Calculated properties

TiPt2Pd (P4mm) | PBE | ΔE_f -0.48 eV/atom
CoCuRh4O8 (F-43m), -0.75% uniaxial strain along [001] | PBEsol | net spin moment 0.25 μ_B/atom
ScTaCl8 (P2) | LDA | calculated smallest direct gap 2.012 eV
LiNbS3 (R-3, #148), +1.5% uniaxial strain along [1-100], other dimensions held | HSE06@PBE | calculated energy band gap 1.93 eV
MgSnO2 (Imma), Imma order | TPSS | calculated energy band gap 1.90 eV
Hg3Sb2 (Pn-3m) | PBE | ΔE_f 0.17 eV/atom
calcite-type CNiO3, +2% uniaxial strain along [11-20], other dimensions held | r²SCAN | net spin moment 0.00 μ_B/atom
B20 PtAl (P213), at 12 GPa | rSCAN | volume per atom 13.8 Å^3/atom
PdSi (Pm-3m, #221) | PW91 | ΔE_f -0.24 eV/atom [experimental value: PdSi (Pnma): formation enthalpy -57.8 kJ/mol, or -0.3 eV/atom]
ordered InGa0.5Al0.5O3 (Cm, #8) | r²SCAN | volume per atom 11.6 Å^3/atom
AsRuSb (Pmn2_1, #31) | mBJ | calculated energy band gap 0.25 eV
ZrTi (Pm-3m), at 5 GPa | PET-OMat-S (machine-learned potential) (remark: without LO-TO splitting) | highest Γ-point phonon frequency 218 1/cm
Si3Ge2Sn (Imm2), -1.6% uniaxial strain along [100] | PET-MAD-S 1.6 (machine-learned potential) | volume per atom 23.1 Å^3/atom
ordered Hf0.5Zr0.5O2 (Pc, #7), -1% uniaxial strain along [100] | PBE | volume per atom 11.9 Å^3/atom
Co2Ni6Si3Ge (P3m1), at 5 GPa | PBE | density of electronic states g(E) within roughly 0.4 eV on either side of the Fermi level 0.618 states/eV per atom
Br4Cs2Pd (P4/mmm, #123) | r²SCAN | calculated smallest direct gap 1.665 eV
Ba2Fe2OS2F2 (I4/mmm) | PBEsol | unit cell dimension a 4.045 Å | c-axis length 19.10 Å | density 5.362 g/cm³ | mean nearest-neighbour distance 2.402 Å | shortest bond length from S to its first coordination sphere 2.575 Å | maximum first-shell bond length around sulfur 2.575 Å [experimental value: a = 4.124, c = 19.088 Å]
CdNiO2 (P3m1, #156), on the lattice of CdZnO2 | LDA | mean nearest-neighbour distance 1.977 Å | mean Ni-site bond distance (CN = 4) 1.955 Å
Ge2S5SbSc (P3m1, #156) | r²SCAN (remark: doubtful: it includes the strain energy of another functional's geometry) | ΔE_f -0.71 eV/atom
MgGeN2 (P3m1), +1.6% biaxial strain in the (0001) plane, other dimensions held | PBEsol | mean nearest-neighbour distance 1.890 Å | shortest bond length from Mg to its first coordination sphere 2.008 Å | maximum first-shell bond length around magnesium 2.167 Å
C4Ta3V (P2_1/m, #11) | LDA | density of electronic states g(E) within roughly 0.4 eV on either side of the Fermi level 0.380 states/eV per atom
ordered Cd0.25Zn0.75S (P3m1, #156), +1.5% biaxial strain in the (0001) plane | PET-OMat-S+D3(BJ) (machine-learned potential) | total energy per atom referenced to zero strain 3.744 meV atom⁻¹ | mean in-plane stress (negative in compression) 1.886 GPa
α-Al2O3 (R-3c) | GW (G0W0@PBE) | calculated smallest direct gap 8.511 eV [experimental value: band gap 8.8 eV]
HfCrTiN3 (Imm2) | SevenNet-0 (machine-learned potential) | compression modulus 261 GPa
MoSe2, two-dimensional (2D) nanosheet, +0.5% uniaxial strain in its plane, at right angles to a shortest lattice vector | PBEsol | ionization energy 5.37 eV
As7Mn6Ni16 (Fm-3m, #225) | PBE | maximum spin magnetic moment on a single atom 3.670 Bohr magnetons
Zn3S2Se (P3m1), +4.5% biaxial strain in the (0001) plane, other dimensions held | optB88-vdW | m_h* (harmonic average over directions) 0.364 m0 | total energy per atom referenced to zero strain 38.15 meV atom⁻¹ | mean in-plane stress (negative in compression) 5.836 GPa
ordered In0.5Al0.5P0.5Sb0.5 (Pmm2, #25), +2.4% uniaxial strain along [001] | HSE06@PBE | calculated energy band gap 0.77 eV
HfO4Si (Ima2, #46) | PBE | volume per atom 25.5 Å^3/atom [experimental value: HfO4Si (I41/amd): volume 10.73 Å³/atom (diffraction)]
KLiTe2 (P63/mmc), at 1.5 GPa | PBEsol | volume per atom 31.6 Å^3/atom
CdCoO2 (R-3m, #166), -3.6% biaxial strain in the (11-20) plane | r²SCAN | density of electronic states g(E) within roughly 0.2 eV on either side of the Fermi level 0.028 states/eV per atom | spin polarisation in the vicinity of the Fermi level -70.70 % | maximum spin magnetic moment on a single atom 2.520 Bohr magnetons
MgO6Sn5 (Pm, #6), at 2.5 GPa | TPSS | electron effective mass m* 0.46 m0